1. VAg3 [Pm-3m]: LDA electronic density of states near the Fermi level (within about 0.2 eV) 0.729 states/eV per atom, avg. Fermi velocity vF 3.304 10⁵ m/s, spin polarisation in the vicinity of the Fermi level 23.26 %, maximum local spin moment 2.388 μ_B
2. AuCuSn2 [P-6m2], +1.6% biaxial strain in the (0001) plane: PBE electronic density of states near the Fermi level (within about 0.2 eV) 0.365 states/eV per atom, ΔE vs. the undeformed cell 4.005 meV/atom, avg. in-plane stress (+ = tension) 1.992 GPa
3. tetragonal HfNbCN [P4/mmm]: PBE electronic density of states near the Fermi level (within about 0.2 eV) 0.369 states/eV per atom, avg. Fermi velocity vF 7.671 10⁵ m/s
4. orthorhombic TiNbO4 [Cmmm]: r2SCAN electronic density of states near the Fermi level (within about 0.2 eV) 0.558 states/eV per atom
5. NiPS3 [C2/m], +3.6% uniaxial strain along [010], other dimensions held: LDA (remark: not the ground state) electronic density of states near the Fermi level (within about 0.2 eV) 0.650 states/eV per atom, maximum local spin moment 0.000 μ_B; vs measured: unstrained NiPS3 (monoclinic layered honeycomb, C2/m): ordered moment 1.05 μB (for Ni, quoted from earlier experiment)
6. Cs2AuPCl6 [P4/mmm]: PBEsol (remark: doubtful: the k-mesh, or the interpolation on it, may be too coarse) electronic density of states near the Fermi level (within about 0.2 eV) 0.129 states/eV per atom
7. rock-salt AgF, under biaxial strain of +2.25% in the (001) plane, other dimensions fixed: WC (remark: doubtful) electronic density of states near the Fermi level (within about 0.2 eV) 0.167 states/eV per atom
8. trigonal Ru3Cu2 [P-3m1]: PBEsol electronic density of states near the Fermi level (within about 0.2 eV) 1.470 states/eV per atom, spin polarisation in the vicinity of the Fermi level -2.65 %, maximum local spin moment 0.751 μ_B